Computed values

| crystal | symmetry | case | functional | remark | result | lab value |
|---|---|---|---|---|---|---|
| platinum diphosphide | #15 | - | HSE06 hybrid DFT | - | volume 16.8 A^3/atom | PtP2 (Pa-3): volume 15.40 Å³/atom (diffraction) |
| La11 O36 V12 | #1 | - | HSE06 hybrid DFT | - | calculated energy gap 0.97 eV | - |
| ordered W0.5Mo0.5 | #227 | - | r2SCAN meta-GGA | - | theoretical density 14.72 g/cm3; decomposition energy ΔEd (compound minus competing phases) 7 meV atom⁻¹; E_coh per atom 6.80 eV/atom; N(EF) 0.51 per eV per atom | - |
| Cu1 Hf2 Pt3 | #99 | (001) surface | r2SCAN meta-GGA | - | surface energy 1.94 J m-2 | - |
| YSb3S6 | P21/m | (100) surface | r2SCAN meta-GGA | perhaps lowered by a distortion | surface energy 0.14 J m-2 | - |
| iron(III) tantalate | #109 | - | r2SCAN+U | - | spontaneous weak-ferromagnetic magnetisation μ_0M 0 mT | - |
| ordered Ge0.3125Si0.6875 | #1 | (-231) surface | r2SCAN meta-GGA | may be polar | surface energy 1.58 J m-2 | - |
| Bi3 Se1 Te2 | #164 | - | HSE06 hybrid DFT | - | calculated energy gap 0.00 eV | - |
| Co6 Cr1 Ga5 | #65 | - | r2SCAN meta-GGA | - | incompressibility 182 GPa | - |
| Ir1 O6 Sc2 | #136 | - | r2SCAN+DMFT at 600 K, paramagnetic | - | instantaneous local moment from dynamical mean-field theory 2.342 μ_B; long-time local moment from DMFT 1.95 μ_B; DMFT spectral gap in the paramagnetic state 0.0 eV | - |
| Mn2 Rh1 | #63 | - | r2SCAN meta-GGA | - | largest atomic magnetic moment 3.80 μ_B; magnetisation μ0M 0.00 T; abs((N_↑ − N_↓)/(N_↑ + N_↓)) at EF 0.00 %; energy gain of the FM state over the most stable alternative spin configuration -286 meV per magnetic atom | - |
| langasite-type SNGS | - | - | r2SCAN meta-GGA | - | net magnetic moment μ 0.00 μB/atom | - |